First-principles data

With r²SCAN, we obtain for TaSiGe (space group P3112, no. 151) a lattice constant a of 4.875 Å, a c-axis length of 6.649 Å, a density of 10.26 g/cc, a mean NN distance of 2.612 Å, a d_min(Ge–first shell) of 2.600 Å and a longest Ge–neighbour distance in the first coordination sphere of 2.878 Å.
Calculations on Pt6NiRu (space group I4/mmm, no. 139) with r²SCAN yield a density of states N(E) averaged over approximately E_F ± 0.2 eV of 1.472 states/eV per atom.
With MACE-MPA-0 (machine-learned potential), we obtain for HgAg2SiSe2Te2 (space group Pm, no. 6) (-2.4% strain applied along the [001] axis) a mean atomic volume of 29.5 Å^3/atom.
With PET-OMat-S (machine-learned potential), we obtain for WFeSr2O6 (space group Fm-3m, no. 225) a mean atomic volume of 12.9 Å^3/atom. In experiments on WFeSr2O6 (P21/c), the volume is 12.57 Å³/atom (diffraction).
With PBEsol, we obtain for Mn6AlGe (space group P-6m2) (remark: not the ground state) a formation enthalpy of -0.05 eV atom⁻¹.
Calculations on Sr2SeI2 (space group P-3m1, no. 164) with r²SCAN+D3(BJ) yield an optical absorption threshold at 10 per micron of 4.009 eV, an optical reflectance for 589 nm light of 12.73 %, a real part of the complex refractive index at 589 nm of 2.110, an extinction coefficient at 589 nm of 0.000, a real part of the complex refractive index at 193 nm of 2.402 and an extinction coefficient at 193 nm of 1.401.
With LDA, we obtain for MgCs2H4 (space group I4/mmm, no. 139) a mean atomic volume of 17.7 Å^3/atom. Experimentally, MgCs2H4 (Pnma) has a volume of 23.59 Å³/atom (diffraction).
With rVV10, we obtain for BiIn5S2Te7 (space group Cm) (remark: without LO-TO splitting) a highest Γ-point phonon frequency of 230 cm⁻¹.
With r²SCAN+rVV10, we obtain for Hf2TiS5Se (space group Cm, no. 8) (remark: doubtful) an electron effective mass m* of 0.62 m₀.
With r²SCAN, we obtain for AlGa2NAs2 (space group P3m1, no. 156) (cell parameters taken from Ga2AlNP2) a computed band-gap energy of 0.00 eV.
Calculations on NbZrN (space group P4/nmm, no. 129) with PBEsol+DMFT yield a computed band-gap energy of 0.00 eV.
With MACE-MPA-0 (machine-learned potential), we obtain for grumiplucite (Bi2HgS4) a formation enthalpy of -0.31 eV atom⁻¹.